{"formula": "ordered GaAs0.8Sb0.2", "sg": "Imm2", "xc": "GGA-PBEsol", "atomic volume [A^3/atom]": 23.8}
{"formula": "MgCoGe2N4", "sg": "Cm", "xc": "MACE-MPA-0 (machine-learned potential)", "atomic volume [A^3/atom]": 12.9}
{"formula": "ordered Mg0.25Zn0.75O", "sg": "P3m1", "case": "biaxially strained by -1% in the (11-20) plane", "xc": "MACE-MPA-0 (machine-learned potential)", "atomic volume [A^3/atom]": 12.2}
{"formula": "alpha-gallium orthophosphate", "xc": "GGA-PBE", "atomic volume [A^3/atom]": 13.4, "experimental value": "volume 12.74 Å³/atom (293 K, diffraction)"}
{"formula": "cubic scandium mononitride", "xc": "r²SCAN", "atomic volume [A^3/atom]": 11.5, "experimental value": "volume 11.46 Å³/atom (diffraction)"}
{"formula": "La3Y3TaNbS14", "sg": "P1", "xc": "GGA-PBEsol", "atomic volume [A^3/atom]": 22.6}
{"formula": "ordered ZnSe0.5Te0.25S0.25", "sg": "Pmm2", "xc": "r²SCAN", "atomic volume [A^3/atom]": 23.2}
{"formula": "ordered Hf0.25Zr0.25Ti0.5O2", "sg": "P2/m", "xc": "MACE-MPA-0 (machine-learned potential)", "atomic volume [A^3/atom]": 10.3}
{"formula": "wurtzite indium(III) antimonide", "xc": "GGA-PBE", "atomic volume [A^3/atom]": 36.1, "experimental value": "InSb (F-43m): volume 34.12 Å³/atom (diffraction)"}
{"formula": "chalcopyrite CuGaSe2", "sg": "I-42d", "case": "-1.2% biaxial strain in the (001) plane", "xc": "PBE+D3(BJ)", "atomic volume [A^3/atom]": 21.9, "experimental value": "unstrained CuGaSe2 (I-42d): volume 21.76 Å³/atom (293 K, diffraction)"}
{"formula": "Sb (elemental antimony)", "sg": "Fm-3m", "xc": "GGA-PBE", "atomic volume [A^3/atom]": 27.4, "experimental value": "volume 24.49 Å³/atom (diffraction)"}
{"formula": "ordered NaCl0.5I0.5", "sg": "R-3m", "xc": "r²SCAN", "atomic volume [A^3/atom]": 27.4}
{"formula": "Pb2AuSbS4", "sg": "Pmmm", "case": "pressurized to 1.5 GPa", "xc": "PET-OMat-S (machine-learned potential)", "atomic volume [A^3/atom]": 23.9}
{"formula": "B27 iron monoboride", "case": "biaxially strained by +1% in the (001) plane", "xc": "GGA-PBE", "atomic volume [A^3/atom]": 8.1, "experimental value": "unstrained FeB (Pnma): volume 8.23 Å³/atom (300 K, diffraction)"}
{"formula": "ordered GaSe0.625S0.375", "sg": "P3m1", "xc": "MACE-MPA-0+D3(BJ) (machine-learned potential)", "atomic volume [A^3/atom]": 23.7}
{"formula": "CdZn5O6", "sg": "Cm", "case": "-0.8% uniaxial strain along [001]", "xc": "GGA-PBEsol", "atomic volume [A^3/atom]": 12.5}
{"formula": "GeSiN2O", "sg": "Cm", "case": "uniaxial strain ∥ [100]: +0.5%", "xc": "GGA-PBEsol", "atomic volume [A^3/atom]": 13.0}
{"formula": "LaYPt4Ge4", "sg": "P4mm", "xc": "GGA-PBEsol", "atomic volume [A^3/atom]": 18.6}
{"formula": "CrTiCN", "sg": "Cm", "case": "uniaxial strain ∥ [010]: +1.2%", "xc": "LAK", "atomic volume [A^3/atom]": 9.8}
{"formula": "Nb4MoN5", "sg": "R-3m", "case": "pressurized to 5 GPa", "xc": "GGA-PBEsol", "atomic volume [A^3/atom]": 10.2}
{"formula": "NaGaTe2", "sg": "I4/mcm", "xc": "PET-OMat-S+D3(BJ) (machine-learned potential)", "atomic volume [A^3/atom]": 27.2}
{"formula": "ordered CdS0.5Se0.5", "sg": "P4/mmm", "case": "uniaxial strain ∥ [001]: +1.6%", "xc": "r²SCAN+D4", "atomic volume [A^3/atom]": 21.5}
{"formula": "ScTaO2", "sg": "Pnnm", "case": "biaxially strained by +1% in the (100) plane", "xc": "MACE-MPA-0 (machine-learned potential)", "remark": "doubtful: it relaxed to a cell whose proportions differ from the given one's by over 8%", "atomic volume [A^3/atom]": 11.6}
{"formula": "TaNb2TiCo8", "sg": "P3m1", "xc": "SevenNet-0 (machine-learned potential)", "atomic volume [A^3/atom]": 12.7}